{"formula": "tetragonal ordered Ge₀.₅Si₀.₅O₂", "sg": "P4̄2₁m", "xc": "GGA-PBEsol", "calculated bandgap [eV]": 2.96}
{"formula": "trigonal In₂GaSb₃", "sg": "P3m1", "xc": "DFT-LDA", "calculated bandgap [eV]": 0.00}
{"formula": "Ag2AlGaO4", "sg": "P2/m", "xc": "HSEsol", "calculated bandgap [eV]": 2.43}
{"formula": "β-Ge₃N₄", "case": "(0001) surface plane, 6.2 Å film", "xc": "GGA-PBE", "calculated bandgap [eV]": 1.01}
{"formula": "orthorhombic CuSc", "sg": "Cmcm", "xc": "GGA-PBE", "calculated bandgap [eV]": 0.00, "experimental value": "CuSc (CsCl type, Pm-3m): band gap 0 eV (a metal, no gap)"}
{"formula": "Ga2CO", "sg": "P3m1", "case": "(11-20) surface, 8.3 Å film", "xc": "r2SCAN meta-GGA", "calculated bandgap [eV]": 0.00}
{"formula": "tetragonal ZrCuSiP", "sg": "P4/nmm", "case": "(100) surface plane, 7.1 Å film", "xc": "r2SCAN meta-GGA", "calculated bandgap [eV]": 0.00}
{"formula": "monoclinic Na₃SbO₄", "sg": "P2/c", "xc": "GGA-PBEsol", "calculated bandgap [eV]": 2.26}
{"formula": "BeF2", "sg": "P6222", "case": "(10-11) surface, 6.6 Å film", "xc": "HSE06 hybrid DFT", "calculated bandgap [eV]": 9.02}
{"formula": "tetragonal MgSc₂Ga₂", "sg": "P4/mbm", "xc": "GGA-PBEsol", "calculated bandgap [eV]": 0.00}
{"formula": "monoclinic BaSeS", "sg": "Cc", "xc": "GGA-PBEsol", "calculated bandgap [eV]": 0.90}
{"formula": "monoclinic ordered Ga₀.₅Al₀.₅P₀.₇₅As₀.₂₅", "sg": "Cm", "case": "(010) surface plane, 7.8 Å film", "xc": "HSE06@PBE", "calculated bandgap [eV]": 2.39}
{"formula": "MgO", "case": "(110) surface plane, 6.0 Å film", "xc": "HSE06 hybrid DFT", "calculated bandgap [eV]": 3.37, "experimental value": "bulk MgO (Fm-3m): band gap 7.8 eV (direct)"}
{"formula": "rocksalt LaAs", "sg": "Fm3̄m", "case": "(001) surface plane, 12.4 Å film", "xc": "GGA-PBE", "calculated bandgap [eV]": 0.00}
{"formula": "ScSbTe₃", "case": "two-dimensional structure", "xc": "HSE06 hybrid DFT", "calculated bandgap [eV]": 1.47}
{"formula": "wurtzite HgSe", "case": "(112̄0) surface plane, 10.9 Å film", "xc": "DFT-LDA", "calculated bandgap [eV]": 0.50, "experimental value": "bulk HgSe (F-43m): band gap 0.0 eV (zero-gap material)"}
{"formula": "β-FeB", "sg": "Pnma", "case": "(010) surface plane, 7.4 Å film", "xc": "GGA-PBEsol", "calculated bandgap [eV]": 0.00, "experimental value": "bulk FeB (Pnma): band gap 0 eV (a metal, no gap)"}
{"formula": "WSSe", "sg": "R3m", "xc": "HSE06@PBE", "calculated bandgap [eV]": 1.26, "experimental value": "WSSe (R3m): optical gap 1.77 eV (film, 1 layer, 295 K, micro-photoluminescence peak)"}
{"formula": "tetragonal CuSnO₂", "sg": "P4mm", "case": "two-dimensional structure, 2 layers", "xc": "rev-vdW-DF2", "calculated bandgap [eV]": 0.00}
{"formula": "ilmenite MgTiO₃", "case": "(0001) surface plane, 18.5 Å film", "xc": "HSE03", "calculated bandgap [eV]": 4.99, "experimental value": "bulk MgTiO3 (geikielite, R-3): band gap 3.7 eV"}
{"formula": "tetragonal CdInGaSe₄", "sg": "I4̄", "xc": "GGA-PBE", "calculated bandgap [eV]": 1.12}
{"formula": "rocksalt LiI", "case": "(110) surface plane, 17.0 Å film", "xc": "r2SCAN+D3(BJ)", "calculated bandgap [eV]": 4.49, "experimental value": "bulk LiI (Fm-3m): band gap 5.9 eV"}
{"formula": "β-Si3N4", "sg": "P63/m", "case": "(0001) surface, 5.8 Å film", "xc": "HSE06@PBE", "calculated bandgap [eV]": 3.75, "experimental value": "bulk Si3N4 (cubic spinel, Fd-3m): band gap 4.8 eV (powder, soft X-ray absorption and emission spectroscopy)"}
{"formula": "TiVP4O14", "sg": "P1", "xc": "HSE03", "calculated bandgap [eV]": 2.60}
{"formula": "tetragonal ordered Ba₀.₅Sr₀.₅O", "sg": "P4/mmm", "case": "(110) surface plane, 5.4 Å film", "xc": "GGA-PBEsol", "calculated bandgap [eV]": 1.72}
{"formula": "cubic Ta₃Cu", "sg": "Pm3̄m", "xc": "GGA-PBE", "calculated bandgap [eV]": 0.00}
{"formula": "trigonal MoSTe", "sg": "P3̄m1", "xc": "LDA (VWN)", "calculated bandgap [eV]": 0.00}
{"formula": "InAl2B3N6", "sg": "Cm", "xc": "HSE06@PBE", "calculated bandgap [eV]": 3.79}
{"formula": "SnZrS₄", "case": "two-dimensional structure", "xc": "HSE03", "calculated bandgap [eV]": 0.92}
{"formula": "TiO2(B)", "sg": "C2/m", "case": "(100) surface, 11.7 Å film", "xc": "DFT-LDA", "calculated bandgap [eV]": 2.78, "experimental value": "TiO2 (TiO2 (B), C2/m): band gap 3.0 eV (n-type)"}
{"formula": "Ga3Al2As2Sb3", "sg": "Cm", "case": "(010) surface, 4.2 Å film", "xc": "GGA-PBEsol", "calculated bandgap [eV]": 1.34}
{"formula": "tetragonal ordered Na₀.₅Li₀.₅H", "sg": "P4/mmm", "xc": "GGA-PBEsol", "calculated bandgap [eV]": 3.50}